DFT results

Crystal & Space group & Case & measured & Method & Remark & Result \\
\hline
Mo$_3$W$_2$CoTa$_3$ & #146 & - & - & PBEsol & doubtful: it includes the strain energy of another functional's geometry & enthalpy of formation 0.03 eV atom⁻¹ \\
Au & - & (311)-oriented film, around 9 angstroms thick, outermost gold swapped out for silver & - & PBE & - & work function φ 4.38 eV \\
GaInAs$_2$ & #31 & - & - & PBEsol & - & cell volume per atom 25.4 Å³ per atom \\
Ti$_2$N$_2$ClBr & #25 & - & - & PBE+D3(BJ) & doubtful & orientationally averaged effective hole mass (harmonic average) 0.292 mₑ \\
Mg$_3$Cd$_3$SSe$_5$ & #156 & Cl$_{\mathrm{Se}}$ (site 2 of 5), 1 out of 20 & - & PET-OMat-S (machine-learned potential) & - & substitution energy E$_{sub}$ -0.10 eV \\
TiB & #62 & (001) surface plane, slab thickness = 9.1 Å & - & LDA & doubtful: it includes the strain energy of another functional's geometry & surface formation energy 3.48 J m⁻² \\
Al$_2$YN$_3$ & #36 & - & - & rev-vdW-DF2 & - & computed minimum direct energy gap 2.449 eV \\
η-Sn$_4$Au & #68 & (001) surface plane, slab thickness = 13.0 Å & - & PBEsol & doubtful & density of states N(E) averaged over approximately E$_F$ ± 0.2 eV 0.477 states/eV per atom \\
Sn$_3$S$_4$Se$_2$ & - & neutral V$_{\mathrm{Sn}}$ (next to 3 S and 3 Se) in a sheet, 27-site supercell & - & HSE06@PBE & doubtful & valence band maximum below the vacuum level 6.02 eV \\
In4ScAlN6 & Cm & - & - & PBEsol & - & computed E$_g$ 0.66 eV \\
MoCo2B4 & Immm & (001) surface, 18.5 Å film & - & r²SCAN & - & mean NN distance 1.924 Å; height difference between the highest and lowest nuclei in the film 16.76 Å; minimum atomic pair distance r$_{min}$ 1.783 Å \\
CsNbO3 & Pm-3m & - & - & HSE06 & - & computed E$_g$ 2.48 eV \\
Sb$_2$Se$_3$ & #62 & nanosheet, 1 layer thick & Sb2Se3 (orthorhombic, Pbnm setting, Pnma): ionisation energy 5.13 eV ((100) face, XPS valence band edge and secondary electron cut-off) & HSE06@PBE & - & valence band maximum below the vacuum level 5.48 eV \\
MgCa & - & (11-20)-oriented film, ~7 Å thick ({110} of the parent cubic lattice), outermost Ca replaced by Sr & - & PBE & - & computed E$_g$ 0.00 eV \\
AgZr$_2$ & - & (001)-oriented film, thickness ≈ 12 Å & - & r²SCAN & - & work function φ 3.76 eV \\
Ge$_2$COS & #9 & - & - & PBE & - & orientationally averaged effective hole mass (harmonic average) 1.684 mₑ \\